Calculated properties

Crystal & Symmetry & System & Method & Remark & Result & expt. \\
\hline
GaAl4P4As & Cm, no. 8 & (010) face, t_film = 5.8 Å & PBEsol+D3 & - & electron affinity χ 5.14 eV & - \\
ZrPd2Zn2 & P4/mbm, no. 127 & - & r2SCAN & doubtful & near-Fermi-level density of states (DOS, window half-width ≈ 0.2 eV) 0.600 states/eV per atom & - \\
W6Mo & Fmmm, no. 69 & - & r²SCAN+SOC & - & near-Fermi-level density of states (DOS, window half-width ≈ 0.4 eV) 0.439 states/eV per atom & - \\
chalcopyrite CdSnAs2 & I-42d & Mo substituting for Sn, 1 in 8 & PET-OMat-S (machine-learned potential) & - & ΔE_sub 1.69 eV & - \\
stannite Cu2HgGeS4 & I-42m, no. 121 & - & r2SCAN & - & length of lattice vector a 5.512 Å; lattice constant c 10.48 Å & a = 5.487, c = 10.543 Å (stannite, 300 K) \\
Rb2NbO3F & - & thin (100)-oriented layer, thickness ~10 Å, Cs replacing the outermost Rb atoms & r2SCAN & - & electron affinity χ 2.88 eV & - \\
NbMoCo4 & P-6m2, no. 187 & neutral Nb vacancy, periodic cell with 36 atoms & PBEsol & - & near-Fermi-level density of states (DOS, window half-width ≈ 0.4 eV) 1.490 states/eV per atom; spin polarization ratio near the Fermi energy -4.90 %; net μ_spin per cell 8.984 Bohr magnetons; maximum spin magnetic moment on a single atom 0.797 Bohr magnetons & - \\
Ta6WMo5 & Immm, no. 71 & - & rev-vdW-DF2 & - & near-Fermi-level density of states (DOS, window half-width ≈ 0.4 eV) 0.756 states/eV per atom & - \\
Ag2SnS2Se & Cmc21, no. 36 & (100) face, t_film = 6.1 Å & r2SCAN & - & ionization energy 5.96 eV & - \\
kesterite-type CZGeS & - & - & HSE06 & - & theoretical largest E_g near the Fermi energy 1.961 eV; theoretical electronic gap between occupied and empty levels 1.961 eV & band gap = 2.25 eV (single crystal, spectroscopic ellipsometry at room temperature) \\
Hf2ZrSiC4 & P3m1 & - & HSE06 & - & electron effective mass m* 0.68 m_0 & - \\
Ba2NiN2 & I4/mmm & - & HSE06 & - & formation energy per atom -0.53 eV atom⁻¹ & - \\
MnNi5 & Cmmm & (010) surface, 20.9 Å film & PBEsol & - & vacuum work function 4.90 eV & - \\
SrIn2I4 & C2/m, no. 12 & (100) face, t_film = 6.1 Å & mBEEF & doubtful: it includes the strain energy of another functional's geometry & γ_surf 0.04 J m⁻² & - \\
Ag3SiTe4 & I-42m, no. 121 & - & r2SCAN & - & theoretical bandgap energy 0.00 eV & - \\
InGeI3 & Cmcm, no. 63 & (110) face, t_film = 12.4 Å & r2SCAN & - & ionization energy 5.76 eV & - \\